Calculated properties

[HSE12s] LaZrSbO6 (P312): theoretical bandgap = 5.4 eV
[r2SCAN meta-GGA] CrHfPt6 (P4/mmm), neutral V_Pt (next to 2 Cr, 2 Hf and 8 Pt), 32-atom cell: density of states within about 0.4 eV of the Fermi energy = 0.783 states/eV per atom, spin polarization P close to the Fermi level = 42.07 %, cell spin magnetic moment = 12.65 μB, largest local spin magnetic moment μ_spin = 3.467 μB
[GGA-PBEsol] O3SSn2 (R-3m): average high-frequency dielectric constant = 4.652, orientationally averaged refractive index in the long-wavelength limit = 2.157
[r2SCAN meta-GGA] Al2GaN7Sc4 (Cm), neutral V_Sc (site 1 of 4), 28-atom cell: mean radial shift ⟨Δr⟩ of the defect's first neighbours (negative if inward) = 0.093 angstrom, greatest distance moved by any host atom = 0.203 angstrom
[r2SCAN meta-GGA] GaKPo2 (I4/mcm), (101) slab, 5.5 Å film: surface energy γ = 0.1 J/m²
[GGA-PBEsol] CaCsF2H (P4/mmm), Ba_Cs, 1 in 8 (remark: doubtful): cell spin magnetic moment = 0.335 μB, largest local spin magnetic moment μ_spin = 0.024 μB
[HISS] BrClPb (Pnma), (001) slab, 13.7 Å film: conduction band minimum below the vacuum level = 3.5 eV
[GGA-PBEsol] SrY4Rh5 (P4/mmm), (110) surface, 4.8 Å film: surface energy γ = 1.2 J/m²
[r2SCAN meta-GGA] Cs2F4V (I4/mmm), S_F (next to 1 V), 1 in 20 (remark: not the ground state; doubtful: the run may have ended in a false, metastable or unconverged electronic or spin state): substitution energy = 3.7 eV
[HSE06 hybrid DFT] Ga5Sr (P6/mmm), (11-20) slab, 9.1 Å film (remark: doubtful): density of states within about 0.2 eV of the Fermi energy = 0.427 states/eV per atom
[GGA-PBEsol] CoMn3Si (P2_13): unit cell dimension a = 5.970 angstrom, mass per unit volume = 7.860 g/cm^3, nearest-neighbor distance averaged over all atoms = 2.348 angstrom, shortest interatomic distance d_min = 2.245 angstrom [expt.: a = 6.26 Å]
[r2SCAN meta-GGA] Nb4O5 (P42/nmc), Mg substituting for Nb, 1 in 16: unit cell dimension a = 6.651 angstrom, unit-cell parameter c = 4.839 angstrom, average distance from the impurity site to the 5 nearest atoms = 2.096 angstrom, change in cell volume per atom = 0.265 %
[r2SCAN+D3(BJ)] CoTaTe2 (P2_1/c), atomically thin sheet, 1 layer: formation energy from the elements = -0.2 eV/atom
[r2SCAN meta-GGA] N4YZr4 (I4/m), (001) slab, 4.5 Å film: nearest-neighbor distance averaged over all atoms = 2.240 angstrom, slab thickness d between the centres of the outermost atoms = 2.577 angstrom, shortest interatomic distance d_min = 2.216 angstrom
[HSE06 hybrid DFT] LiNaSe2Zn (C2/m), (110) slab, 7.6 Å film: nearest-neighbor distance averaged over all atoms = 2.454 angstrom, slab thickness d between the centres of the outermost atoms = 7.558 angstrom, shortest interatomic distance d_min = 2.219 angstrom
[DFT-LDA] AsGaInN (R3m), (11-20) slab, 5.6 Å film (remark: doubtful: it includes the strain energy of another functional's geometry): surface energy γ = 0.6 J/m²
[r2SCAN meta-GGA] HfLaO14Y3Zr3 (R-3m): V/N = 13 Å3/atom
[EAM (force field)] Ag4AuPd (C2/m): V/N = 16 Å3/atom
[r2SCAN meta-GGA] Mn2PtTi (P4/mmm), Zr_Ti, 1 in 8: substitution energy = 0.2 eV
[PBEsol+SOC] CuGdO4Y (Cmcm): density of states within about 0.4 eV of the Fermi energy = 0.141 states/eV per atom, largest local spin magnetic moment μ_spin = 6.727 μB, maximum on-site orbital magnetic moment (absolute value) = 0.018 μB
[vdW-DF3-opt1] NSi3Zr5 (P6_3/mcm): density of states within about 0.4 eV of the Fermi energy = 0.454 states/eV per atom
[r2SCAN+SOC] Zr2VN2 (C2/m), (110) surface, 8.2 Å film: density of states within about 0.2 eV of the Fermi energy = 0.595 states/eV per atom
[r2SCAN meta-GGA] Ir3O8Ti (R-3), F_O (next to 3 Ir), 1 in 16: substitution energy = 0.0 eV
[PET-OMat-S (machine-learned potential)] Ag3Pt (P-6m2), Pd_Pt, 1 in 9: substitution energy = 0.0 eV